{"compound": "Nb2NiS4", "space_group": "No. 2", "method": "PBEsol+DMFT", "calculated band gap [eV]": 0.00}
{"compound": "BaSr2O3(100) surface", "space_group": "No. 71", "system": "9.2 Å thick layer", "method": "hybrid DFT (HSE06)", "calculated band gap [eV]": 2.54}
{"compound": "Bi2Te3 (dibismuth tritelluride)", "space_group": "No. 62", "system": "nanosheet, 1L", "method": "DFT (LDA)", "calculated band gap [eV]": 0.97, "observed": "Bi2Te3 (rhombohedral tetradymite, R-3m): band gap = 0.14 eV (film, 10 layers, 300 K, ARPES)"}
{"compound": "Ca3La2", "space_group": "R-3m", "system": "(11-20) surface, 5.6 Å film", "method": "hybrid DFT (HSE06)", "calculated band gap [eV]": 0.00}